Simulation summary

Crystal & Symmetry & Method & Remark & Volume [Å³ per atom] & measured \\
\hline
Ag₂Li₃Lu & C2/m & GGA-PBEsol & - & 18.5 & - \\
TiSrBaS₄ & I4mm & r²SCAN & - & 24.7 & - \\
W5Mo4 & I4/mmm & r²SCAN & - & 15.8 & - \\
InSbSe₃ & P3m1 & r2SCAN+D3(BJ)-ATM & - & 26.6 & - \\
Pt₄MoNb & Pmmm & PET-OMat-S (machine-learned potential) & - & 15.8 & - \\
In₂Pd₄LaMg & R3̄m & GGA-PBEsol & - & 19.0 & - \\
Rh₂Mo & Pnma & r2SCAN+D3(BJ) & - & 14.0 & - \\
Mg4PdPtCu6 & R-3m & PET-OMat-S (machine-learned potential) & - & 15.0 & - \\
Co₃Sr₂O₅ & Immm & rigid-ion Morse (force field) & - & 13.1 & - \\
Zr2Ir2Al3Ga & Cm & r²SCAN & - & 16.9 & - \\
NbVMo2B4 & Amm2 & r²SCAN & - & 10.3 & - \\
Na₃Rb₂Br₅ & C2/m & GGA-PBEsol & - & 31.9 & - \\
GaAlPt₅Y & Fmm2 & r²SCAN & - & 15.9 & - \\
Al₈Ni₂PtAg₃Ir₂ & Amm2 & PET-OMat-S (machine-learned potential) & - & 14.4 & - \\
inverse Heusler AlCoMn₂ & F4̄3m & GGA-PBEsol & doubtful & 11.2 & - \\
TaSn3S2Se6 & P2/m & r2SCAN+D3(BJ)+SOC & - & 25.0 & - \\
In₂Pd₄La & I4/mmm & PET-OMat-S (machine-learned potential) & - & 19.7 & - \\
Cu₈Ru & I4/mmm & HSE12s & - & 12.3 & - \\
Ni₂CaF₆ & C2/m & r²SCAN & - & 12.7 & - \\
HfSn3O8 & P2 & GGA-PBEsol & - & 12.0 & - \\
Mg2GeO4 & Pbam & rigid-ion Morse (force field) & - & 9.9 & Mg2GeO4 (Fd-3m): volume 10.01 Å³/atom (diffraction) \\
NiHf₄Si & P4/mcc & PET-OMat-S (machine-learned potential) & - & 18.4 & - \\
YKSiSe₄ & P2₁ & HSE & - & 28.6 & - \\
GaAl₅Se₆ & Cm & rev-vdW-DF2 & - & 25.0 & - \\